DFT results

Al2 W1 Zn1 in I-4m2, at 10 GPa
functional: MS2
V/N: 14 A^3/atom

Co4 Ga3 Mn1 in R-3m, -3.6% biaxial strain in the (0001) plane
functional: DFT (LDA)
N(E) within ~0.2 eV of E<sub>F</sub>: 0.541 states/eV per atom
spin polarization near E<sub>F</sub>: 45.55 %
max. atomic spin moment m<sub>s</sub>: 2.745 μ_B

Cu1 Ir1 in P4mm
functional: HSE12
calculated band gap E<sub>g</sub>: 0.0 eV

O8 V2 Zn3 in P-1
functional: DFT (r2SCAN)
V/N: 12 A^3/atom

Sn1 Ta1 in I4/mmm
functional: DFT-PBEsol
basal-plane ρλ: 10.35 10⁻¹⁶ Ω m²
c-axis resistivity–mean free path product: 27.08 10⁻¹⁶ Ω m²

Ti2W in I4/mmm, +3% biaxial strain in the (001) plane, other dimensions held
functional: EAM (force field)
strain energy E<sub>s</sub>: 37.74 meV/atom
average in-plane stress (σ<sub>xx</sub> + σ<sub>yy</sub>)/2 (tensile > 0): 11.27 GPa

MgZnO2 in P4/mmm, +1.5% uniaxial strain along [110]
functional: DFT (r2SCAN)
V/N: 10 A^3/atom

Ga3 Ni1 Sr1 in I4mm
functional: DFT-PBEsol
V/N: 19 A^3/atom

C1 N4 Ta2 Ti3 in P3m1
functional: DFT-PBEsol
C<sub>13</sub>: 110.0 GPa
C<sub>33</sub>: 757.7 GPa
C<sub>44</sub>: 51.69 GPa
max. atomic spin moment m<sub>s</sub>: 0.278 μ_B
Hill-averaged Poisson ratio: 0.311
speed of sound (longitudinal, polycrystalline): 7.020 km/s

S2 Se2 Sn1 W1 in P-3m1
functional: rVV10
mass density: 6.444 g/cc
average nearest-neighbor distance: 2.601 Å
unit-cell parameter a: 3.597 Å
lattice constant c: 12.06 Å
average distance from the W site to its 6 nearest neighbors: 2.614 Å

alpha-PbO in P4/nmm
functional: DFT (LDA)
V/N: 19 A^3/atom
experimental value: volume 19.83 Å³/atom (295 K, diffraction)

Cd1 Pb1 Se2 in R-3m, +1% uniaxial strain along [0001]
functional: DFT-PBEsol
V/N: 25 A^3/atom